Computed values

In experiments on Co2Ge (hexagonal, P63/mmc), the band gap is 0 eV (metallic, no gap). PBEsol gives Co2Ge (dicobalt germanide) (Pnma) a calculated electronic band gap of 0.00 eV.

r2SCAN predicts that ThCu2Sn2 (P4/nmm) has a calculated electronic band gap of 0.00 eV.

HSE06 predicts that Ag8Cd3HfGe4Te12Se4 (Cm) has a calculated electronic band gap of 0.00 eV.

HSE06 gives Sr8Al11SbO24Se2 (P-4) a calculated electronic band gap of 2.90 eV.

r2SCAN+rVV10 gives BaCaBi3 (Pnna) a calculated electronic band gap of 0.00 eV.

r2SCAN gives Ba2Cu2Ga (R-3m) a calculated electronic band gap of 0.00 eV.

HSE06 gives monazite-type bismuth(III) arsenate a calculated electronic band gap of 4.81 eV.

Experiment gives ZnSb2O6 (P42/mnm) a band gap of 3.35 eV (powder, UV-vis diffuse reflectance). HSE06 gives ZnSb2O6 (P42/mnm) a calculated electronic band gap of 2.84 eV.

HSE06 gives La2BiMn6Rh7O24 (R-3) a calculated electronic band gap of 2.11 eV.

r2SCAN predicts that ordered AgGa0.5Al0.5Se2 (I-4) has a calculated electronic band gap of 1.30 eV.

HSE06 predicts that Ca2GaGeN (P21/m) has a calculated electronic band gap of 0.00 eV.

HSE06 predicts that BiCuPdS3 (P212121) has a calculated electronic band gap of 1.30 eV.

HSE06 predicts that KTlO (C2/m) has a calculated electronic band gap of 1.87 eV.

HSE06 predicts that La3In5O12 (Ia-3d) has a calculated electronic band gap of 3.71 eV.

When Sr2SiS4 (P21/m) is measured, the optical gap is 4.35 eV (roughly, the onset of absorption, at an unstated temperature, by diffuse reflectance, on a powder). HSE06 predicts that Sr2SiS4 (Pnma) has a calculated electronic band gap of 4.15 eV.

HSE06 predicts that NiSO4 (nickel(II) sulfate) (Cmcm) has a calculated electronic band gap of 5.05 eV.